DFT results

211 MAX phase Ta$_2$AlC
functional: GGA-PBEsol
lattice parameter a: 3.070 Å
lattice parameter c: 13.86 Å
density: 11.77 g/cc
mean NN distance: 2.335 Å
expt.: a = 3.075, c = 13.83 Å, density = 11.46 g/cm³